DFT results

1. MgGd4Rh in F-43m: PBE+U unit-cell parameter a 13.94 Å; vs experiment: a = 13.808 Å (single crystal, single-crystal X-ray diffraction)
2. InGaS3 in R3c, -0.8% biaxial strain in the (0001) plane: DFT-PBE unit-cell parameter a 6.394 Å, c lattice constant 17.43 Å, mass density 4.533 g/cm3, nearest-neighbor distance averaged over all atoms 2.427 Å, smallest first-neighbour distance of sulfur 2.392 Å, longest S–X distance (X = first-shell neighbor) 2.692 Å
3. ordered W0.5Mo1.5N in Imm2, +1.6% biaxial strain in the (100) plane: DFT-PBE unit-cell parameter a 4.180 Å, b 4.308 Å, c lattice constant 8.367 Å, mass density 11.01 g/cm3, nearest-neighbor distance averaged over all atoms 2.126 Å, smallest first-neighbour distance of nitrogen 2.109 Å
4. Cs4SnS4 in P-43m: DFT-PBEsol unit-cell parameter a 6.925 Å, mass density 3.893 g/cm3, nearest-neighbor distance averaged over all atoms 2.888 Å, smallest first-neighbour distance of cesium 3.481 Å, longest Cs–X distance (X = first-shell neighbor) 3.628 Å
5. NbCr2MoN4 in Pmm2: DFT-PBEsol unit-cell parameter a 2.782 Å, b 5.444 Å, c lattice constant 4.807 Å, mass density 7.959 g/cm3, nearest-neighbor distance averaged over all atoms 2.084 Å
6. Cs2RbCo2F9 in P63/mmc: PBE+U unit-cell parameter a 6.293 Å, c lattice constant 15.10 Å
7. Ti2Ag in I4/mmm: DFT (LDA) unit-cell parameter a 2.852 Å, c lattice constant 11.81 Å, mass density 7.038 g/cm3, nearest-neighbor distance averaged over all atoms 2.777 Å, smallest first-neighbour distance of titanium 2.739 Å, longest Ti–X distance (X = first-shell neighbor) 2.858 Å; vs experiment: a = 2.96, c = 11.85 Å (MoSi2 type (C11b), converted to the accepted unit cell)
8. SbVSe4 in P-6m2, -2% biaxial strain in the (0001) plane: PBE+D3(BJ) unit-cell parameter a 3.399 Å, c lattice constant 13.01 Å, mass density 6.232 g/cm3, nearest-neighbor distance averaged over all atoms 2.641 Å, smallest first-neighbour distance of selenium 2.511 Å, longest Se–X distance (X = first-shell neighbor) 2.770 Å
9. Zn7S4Se3 in R3m, +0.8% biaxial strain in the (0001) plane: DFT (r2SCAN) unit-cell parameter a 3.925 Å, c lattice constant 66.47 Å, mass density 4.622 g/cm3, nearest-neighbor distance averaged over all atoms 2.367 Å, smallest first-neighbour distance of sulfur 2.330 Å, longest S–X distance (X = first-shell neighbor) 2.377 Å
10. PtCu5 in C2/m, +0.5% uniaxial strain along [001]: DFT (r2SCAN) unit-cell parameter a 10.70 Å, b 2.696 Å, c lattice constant 5.257 Å, mass density 11.59 g/cm3, nearest-neighbor distance averaged over all atoms 2.519 Å, smallest first-neighbour distance of platinum 2.598 Å
11. Zn2PCl in P3m1: PBE+D3(BJ) unit-cell parameter a 3.951 Å, c lattice constant 6.511 Å, mass density 3.721 g/cm3, nearest-neighbor distance averaged over all atoms 2.335 Å, smallest first-neighbour distance of phosphorus 2.250 Å, longest P–X distance (X = first-shell neighbor) 2.289 Å
12. La2YLuO6 in Cm: DFT-PBE unit-cell parameter a 13.61 Å, b 3.824 Å, c lattice constant 6.504 Å, mass density 7.064 g/cm3, nearest-neighbor distance averaged over all atoms 2.293 Å, β (conventional cell) 117.7 °